Simulation summary

We ran DFT-HSE06 on carbon replacing boron (site 2 of 6) in Na3B20 (P2/m) (1/40 substitution) and found that its near-Fermi-level density of states (DOS, window half-width ≈ 0.4 eV) is 0.032 states/eV per atom.

When a 2D slab of Zr2SSeTe2 (Pm) (1-layer) is calculated with rVV10, the WF is 4.94 eV.

When antimony replacing silicon in HfGe2SiO8 (Pm) (1/4 substitution) is calculated with DFT-HSE06, the calculated widest DOS gap near the Fermi level EF is 3.192 eV and the calculated HOMO-LUMO gap is 0.000 eV.

When the (110) surface of Mg2MnGaN4 (Pmn21) (8.5 Å film) is calculated with HISS, the electron affinity is 2.85 eV.

We ran r2SCAN+D3(BJ)-ATM+SOC on the (001) surface of Nb2VC2 (C2/m) (5.5 Å film) and found that its near-Fermi-level density of states (DOS, window half-width ≈ 0.2 eV) is 0.689 states/eV per atom.

When the (0001) D019 MoIr3 surface (t_film = 4.4 Å) is calculated with DFT-HSE06 (remark: doubtful: it includes the strain energy of another functional's geometry), the γ_surf is 2.78 J/m2.

When SnHgMg2S3Te (Imm2) is calculated with DFT-HSE06 (remark: doubtful: it includes the strain energy of another functional's geometry), the formation energy per atom is -0.72 eV/atom.

We ran HSE12 on the (0001) surface of Po (R-3m) (12.6 Å film) and found that its calculated energy gap is 0.00 eV. Measurements on bulk Po (β, simple rhombohedral, R-3m) find a band gap of 0 eV (metallic, no gap).

We ran rVV10 on selenium replacing sulfur (site 1 of 2) in SnS (P4/m) (1/16 substitution) and found that its unit-cell parameter a is 10.85 Å, its lattice constant c is 3.944 Å, its doped-site bond distance d_avg, averaged over the 3 nearest neighbours is 2.864 Å and its relative change in volume per atom is 0.513 %.

When K2Li3Br5 (C2/m) is calculated with r2SCAN+D4, the formation energy per atom is -1.97 eV/atom.

When a neutral O vacancy in UOF4 (R3m) (36-atom cell, from the pure elements) is calculated with DFT-r2SCAN (remark: doubtful: it includes the strain energy of another functional's geometry), the energy of formation is 0.66 eV.

We ran DFT-r2SCAN on bismuth replacing tin in ζ-Cu10Sn3 (P6_3/m) (1/6 substitution) and found that its near-Fermi-level density of states (DOS, window half-width ≈ 0.4 eV) is 0.237 states/eV per atom.

When carbon replacing boron in a sheet of BSe (1/32 substitution) is calculated with HISS (remark: doubtful), the ionization potential (IP) is 3.68 eV.

We ran DFT (LDA) on the (11-20) Hf2ZnN surface (R-3m) (t_film = 8.0 Å) and found that its WF is 3.05 eV.

When neutral helium at an interstitial site in CrMnSb2O8 (Cmmm) (24-atom supercell, referenced to the pure elements) is calculated with TM (remark: not the ground state; doubtful: it includes the strain energy of another functional's geometry), the energy of formation is 1.43 eV.

When VWTaC3 (P3m1) is calculated with DFT-PBEsol, the near-Fermi-level density of states (DOS, window half-width ≈ 0.4 eV) is 0.478 states/eV per atom.

When a neutral vacancy on the yttrium sublattice in Y2Co3AlGe4 (P-4m2) (supercell of 30 atoms) is calculated with DFT-PBEsol, the near-Fermi-level density of states (DOS, window half-width ≈ 0.4 eV) is 0.731 states/eV per atom, the total spin moment ms of the cell is 0.000 μB and the maximum site-projected spin moment is 0.000 μB.

We ran mBEEF on Sn2Cd2PbSeTe4 (Cmmm) and found that its near-Fermi-level density of states (DOS, window half-width ≈ 0.4 eV) is 0.154 states/eV per atom.

We ran DFT-HSE06 on the (100) MgCu5 surface (C2/m) (t_film = 3.9 Å) and found that its near-Fermi-level density of states (DOS, window half-width ≈ 0.2 eV) is 0.268 states/eV per atom.

We ran vdW-DF-cx on tungsten replacing chromium in VCr4Al (F-43m) (1/16 substitution) (remark: doubtful: it includes the strain energy of another functional's geometry) and found that its substitution energy E_sub is 0.79 eV.

We ran SG4 on the (010) TaNiGe surface (Pnma) (t_film = 5.6 Å) (remark: doubtful: it includes the strain energy of another functional's geometry) and found that its γ_surf is 2.70 J/m2.

We ran DFT-PBEsol on manganese replacing magnesium in BaSr2Mg (C2/m) (1/8 substitution) and found that its substitution energy E_sub is 1.80 eV.

When a neutral vacancy on the gallium sublattice (next to 8 Ga and 4 Hf) in Hf2MoGa5 (I4/mmm) (supercell of 32 atoms) is calculated with r2SCAN+SOC, the near-Fermi-level density of states (DOS, window half-width ≈ 0.4 eV) is 0.444 states/eV per atom.

When In6GaAsP2Sb4 (Cm) is calculated with DFT-r2SCAN, the energy relative to the composition-weighted average of In6GaAs3Sb4 and In6GaP3Sb4 in their Cm forms is -2.271 meV atom⁻¹.

When the (101) Tl2MnCl2Br4 surface (I4/mmm) (t_film = 22.8 Å) is calculated with r2SCAN+rVV10, the magnetic moment is 0.33 μB per atom.

When the (100) Au4In surface (I4/m) (t_film = 13.2 Å) is calculated with r2SCAN+D3(BJ) (remark: doubtful: the cells may differ in a second way, such as a distortion that only some of them made, so their differences needn't come from the stated change), the WF is 4.54 eV.

When the (11-20) Pt2PdNi3 surface (P3m1) (t_film = 5.3 Å) is calculated with DFT-HSE06 (remark: doubtful: it includes the strain energy of another functional's geometry), the γ_surf is 1.80 J/m2.

When vanadium replacing titanium in Ti2Ir6B (Fm-3m) (1/8 substitution) is calculated with DFT-PBEsol, the substitution energy E_sub is 1.73 eV.

When the (100) K5AuCl4 surface (C2/m) (t_film = 12.9 Å) is calculated with DFT-HSE06, the electron affinity is 0.89 eV.

We ran EAM (force field) on Ti5TaCo4 (P4/mmm) and found that its elastic tensor component C44 is 86.44 GPa, its Voigt-Reuss-Hill Poisson ratio ν_VRH is 0.378, its polycrystalline P-wave velocity is 4.850 km s⁻¹, its transverse sound velocity vt of the polycrystalline aggregate is 2.150 km s⁻¹ and its θD^el is 293.3 K.

When niobium replacing tin in Sr2SnO4 (Cmce) (1/4 substitution) is calculated with DD-RSH-CAM, the calculated widest DOS gap near the Fermi level EF is 3.486 eV, the calculated HOMO-LUMO gap is 3.012 eV, the total spin moment ms of the cell is 1 μB and the maximum site-projected spin moment is 0.570 μB. In experiments on undoped Sr2SnO4 (Cmce), the optical gap is 4.6 eV (roughly, at an unstated temperature, by optical absorption).

When strontium replacing yttrium in C15 YCo2 (6.25% Sr-doped) is calculated with optPBE-vdW, the near-Fermi-level density of states (DOS, window half-width ≈ 0.4 eV) is 1.253 states/eV per atom, the spin polarisation of the electronic states near the Fermi level is -41.62 %, the total spin moment ms of the cell is 24.54 μB and the maximum site-projected spin moment is 0.925 μB.